DFT results

Q: What does PW91 give for 1T-palladium ditelluride?
A: The volume is 25.1 Å^3/atom.
In the lab, it shows a volume of 23.90 Å³/atom (113 K, diffraction).

Q: What does LDA give for tetragonal Sr₂NbSnO₆ in P4/mmm?
A: The lattice parameter a is 3.991 Å, the lattice constant c is 8.043 Å, the calculated density is 6.259 g cm⁻³ and the ⟨dNN⟩ is 2.161 Å.

Q: What does HSE06@PBE give for tetragonal SnGeSi₆ in P4̄2m (+2.25% uniaxial strain along [110], other dimensions held)?
A: The calculated minimum vertical band gap is 0.637 eV.

Q: What does r²SCAN give for TiIrCo2 in P4/mmm (-1% biaxial strain in the (110) plane)?
A: The volume is 12.1 Å^3/atom.

Q: What does PBEsol give for titanium nitride (TiN)?
A: The c44 is 168.4 GPa, the VRH Poisson's ratio is 0.230, the longitudinal wave speed cL in a polycrystal is 10.11 km s⁻¹, the vt (polycrystal) is 5.990 km s⁻¹ and the Debye temperature from elastic wave velocities is 937.6 K.
In experiments on it, the C44 is 163 GPa (cubic), the Poisson's ratio is 0.25, the longitudinal speed of sound is 9.4 km/s (Brillouin scattering), the transverse speed of sound is 5.72 km/s (Brillouin scattering) and the Debye temperature is 636 K (rock-salt (B1)).

Task: estimate the PBEsol result for Pb7S4Se3 in R-3m (-3% uniaxial strain along [11-20]).
Answer: strain-induced change in total energy 4.691 meV atom⁻¹ and uniaxial stress (tension positive) -1.850 GPa

Task: estimate the r²SCAN result for monoclinic SnGe₂Si₃N₈ in Pm (at 15 GPa).
Answer: average electron effective mass 0.44 m_e

Q: What does PBE give for trigonal YScInN₃ in P3m1 (+3% biaxial strain in the (0001) plane)?
A: The softest optical mode frequency at q = 0 (negative if unstable) is 90.97 cm⁻¹ and the mean electronic dielectric constant ε∞ is 9.652.

Task: estimate the r²SCAN result for a 2D sheet of VSSe (+1% biaxial strain in its plane).
Answer: maximum local spin moment 1.064 Bohr magnetons

Task: estimate the MACE-MPA-0 (machine-learned potential) result for cubic Ag₂AuSn in Fm3̄m.
Answer: ΔEf -0.01 eV/atom

Task: estimate the PET-OMAD-S (machine-learned potential) result for Ta3Zr2C3Si2 in R3m.
Answer: volume 13.9 Å^3/atom

Task: estimate the PBE result for trigonal PtOSe in P3m1 (remark: doubtful: it includes the strain energy of another functional's geometry).
Answer: ΔEf -0.27 eV/atom

Task: estimate the SevenNet-l3i5 (machine-learned potential) result for monoclinic In₃Ag₅O₄ in C2/m (at 5 GPa).
Answer: volume 16.6 Å^3/atom

Q: What does AM05 give for tetragonal sodium antimonite (NaSbO₂) in P4mm?
A: The calculated minimum vertical band gap is 1.367 eV.

Task: estimate the PBE result for tetragonal InAl₂NSb₂ in I4̄m2.
Answer: calculated density 5.112 g cm⁻³, ⟨dNN⟩ 2.399 Å, lattice parameter a 3.983 Å, lattice constant c 17.46 Å and mean bond length between the Sb site and its 4 nearest neighbours 2.726 Å

Task: estimate the PBEsol result for copper (Cu) (remark: doubtful).
Answer: longitudinal wave speed cL in a polycrystal 5.226 km s⁻¹, vt (polycrystal) 2.565 km s⁻¹ and Debye temperature from elastic wave velocities 382.6 K
Experimentally, Cu (Fm-3m) has a longitudinal speed of sound of 4700 m/s (mean value), a transverse speed of sound of 2270 m/s, or 2.27 km/s (298 K, rolled) and a Debye temperature of 330 K (single crystal, from elastic constants, from literature single-crystal elastic constants).